With PBEsol, we obtain for UPt2Si2 (uranium platinum silicide) (I4/mmm, No. 139) a volume of 16.5 Å³/atom. Experiment gives UPt2Si2 (P4/nmm) a volume of 17.07 Å³/atom (diffraction).
With PBEsol+DMFT, we obtain for Mn2InN (manganese indium nitride) (P63/mmc, No. 194) (remark: not the ground state) a largest lasting moment of a d shell in the paramagnet of 1.770 μB, a largest instantaneous moment of a d shell of 2.602 μB and a mass enhancement of the quasiparticles of 4.097.
With PBEsol, we obtain for BaSrMnSbO6 (F-43m) a volume of 12.7 Å³/atom.
Calculations on intermetallic FeCo4Pt6Mn (Pmm2, No. 25) with r²SCAN yield a density of states within about 0.4 eV of the Fermi level of 0.702 states/eV per atom, a spin polarisation near the Fermi level of -49.71 % and a largest spin moment on one atom of 3.826 μB.
With HSE06, we obtain for BaSr3O3 (barium strontium oxide) (Imm2, No. 44) (-0.5% (001) biaxial strain) a computed band gap of 0.67 eV.
Calculations on BaMn2As2O (P4/mmm, No. 123) (spin-parallel state) with HSE06 yield a largest spin moment on one atom of 4.165 μB.
With PBEsol, we obtain for ZrCrNb2C4 (zirconium chromium niobium carbide) (C2/m, No. 12) an energy of formation of -0.45 eV/atom.
With PET-OMAD-S (machine-learned potential), we obtain for In3B2As5 (Imm2, No. 44) (+3% (100) biaxial strain) a volume of 22.2 Å³/atom.